According to GGA-PBEsol, Ge1 O8 Si2 Sn1 [Pm, no. 6] (+1.6% axial strain in the [001] direction) has a reciprocal of the direction-averaged inverse hole effective mass of 1.466 m_0, an elastic strain energy of 1.520 meV per atom and a uniaxial stress (+ tensile, − compressive) of 3.445 GPa.
At the r2SCAN meta-GGA level, MnPtSb [F-43m] shows a bulk modulus B of 118 GPa.
At the GGA-PBE level, Ge1 O4 Sn1 [Cmmm, no. 65] (+0.8% axial strain in the [100] direction) shows a cell volume per atom of 11 A^3/atom.
According to EAM (force field), FePtNi2 [Pmmm] has a cell volume per atom of 12 A^3/atom.
As measured, GaAlO3 (alloy, R-3c) has a band gap of 6.45 eV (film, XPS energy-loss onset). According to GGA-PBE, monoclinic GaAlO3 has a calculated lowest direct band-gap energy E_dir of 3.320 eV.
Measurements on O2 Si1 (amorphous) find a band gap of 9.3 eV (photoconductivity). According to HSE06@PBE, O2 Si1 [I4/mmm, no. 139] has a calculated energy gap of 7.1 eV.
According to mBJ, F5 O1 Pb2 [C2/m, no. 12] has a conduction-band effective mass of 0.52 m_0.
At the RPBE level, a 2D form of Mo2 S1 Se3 shows a conduction-band effective mass of 0.59 m_0.